* iron nickel nitride (Fe₂Ni₆N) (Fm3̄m): DFT (PBEsol) cell volume per atom 10.3 Å^3/atom
* NaCl-type SnSe: optB86b-vdW ΔEf -0.46 eV/atom [measured: SnSe (Pnma): formation enthalpy = -83.27 kJ/mol (298 K, Knudsen effusion mass spectrometry)]
* strontium bismuth copper sulfide (SrBiCuS₃) (P4/nmm): hybrid DFT (HSE06) calculated band gap 0.46 eV
* Ca4LaAs3 (I4/mcm): DFT (PBE) theoretical density 3.89 g/cm3, decomposition energy (negative if stable) 105 meV per atom, energy of cohesion 3.63 eV/atom, DOS(EF) 0.43 per eV per atom
* Ti5Ga3 (I4/mcm), compare: elements: RPBE RPBE band gap 0.00 eV
* CoGeTe (P2₁/c): DFT (r2SCAN) elastic shear modulus 83 GPa, Young's modulus E 199 GPa
* barium indium telluride (BaIn₂Te₄) (Cccm): DFT (r2SCAN) theoretical density 5.33 g/cm3, decomposition energy (negative if stable) -56 meV per atom, energy of cohesion 3.26 eV/atom
* potassium nickel oxide (KNiO₂) (P2/m): r2SCAN+rVV10 ΔEf -1.24 eV/atom
* DyPdSn₂ intermetallic (Cmcm): DFT (PBE) ΔEf -0.68 eV/atom
* cesium manganese bromide (Cs₂MnBr₅) (P4/mmm): DFT (r2SCAN) magnetic moment per atom 0.00 μB/atom
* POI₂Br (P1̄): rev-vdW-DF2 magnetic moment per atom 0.00 μB/atom
* LaAu2Ge2 (I4/mmm): DFT (PBE) cell volume per atom 21.4 Å^3/atom
* NaBaBiF6 (P3): hybrid DFT (HSE06) ΔEf -3.07 eV/atom
* L10 NiPd: DFT (r2SCAN) ΔEf 0.04 eV/atom
* ZnTiN2 (P3m1): DFT (r2SCAN) ΔEf -1.02 eV/atom
* Mn4GaAl (P4/mmm): DFT (PBEsol) ΔEf -0.16 eV/atom
* gadolinium nickel phosphide (GdNi₄P₂) (P4₂/mnm): DFT (r2SCAN) theoretical density 8.37 g/cm3, energy of cohesion 5.03 eV/atom, DOS(EF) 0.73 per eV per atom
* TaNF (I4/mmm): DFT (r2SCAN) ΔEf -2.08 eV/atom
* ordered Rb₀.₅Li₀.₅Cl (Cmcm): hybrid DFT (HSE06) calculated minimum vertical gap between the valence and conduction bands 6.55 eV
* Hf₂Ni intermetallic (I4/mcm): DFT (PBE) theoretical density 12.76 g/cm3, energy of cohesion 6.19 eV/atom, DOS(EF) 0.92 per eV per atom
* LiFeO2 (I-42d): r2SCAN+U cell volume per atom 11.0 Å^3/atom
* PtSi₂As₂ (Cc): r2SCAN+rVV10 elastic shear modulus 74 GPa, Young's modulus E 186 GPa
* silver copper sulfide (AgCuS) (P6₃/mmc): DFT (r2SCAN) cell volume per atom 16.5 Å^3/atom [measured: AgCuS (Pmc21): volume = 17.58 Å³/atom (13 K, diffraction)]
* demicheleite-(Br) (BiSBr) (Pnma): hybrid DFT (HSE06) calculated band gap 2.70 eV [measured: optical gap = 1.96 eV (optical absorption)]
* RbBF4 (I-4): hybrid DFT (HSE06) calculated minimum vertical gap between the valence and conduction bands 10.45 eV
* SrZnB₂O₅ (Pc): DFT (PBE) cell volume per atom 13.1 Å^3/atom
* K₃ZnPH₂ (Imm2): r2SCANh calculated band gap 1.23 eV
* Ti₂Pd₂In intermetallic (P4/mbm): DFT (r2SCAN) ΔEf -0.54 eV/atom
* rubidium bismuth hafnium oxide (RbBiHf₂O₆) (Amm2): HSEsol magnetic moment per atom 0.00 μB/atom
* nickel gallium sulfide (NiGa₃S₆) (P1): DFT (r2SCAN) largest site-resolved magnetic moment 1.44 μ_B, Js 0.00 T, energy advantage of parallel spin alignment over the best alternative arrangement -52 meV per magnetic atom
* Eu(OH)₂ (P3̄m1): r2SCAN+rVV10 (remark: the magnetic order is undecided) magnetic moment per atom 1.40 μB/atom
* calcium manganese oxide (Ca₄MnO₅) (R3̄m): DFT (r2SCAN) largest site-resolved magnetic moment 4.25 μ_B, Js 0.00 T, energy advantage of parallel spin alignment over the best alternative arrangement -63 meV per magnetic atom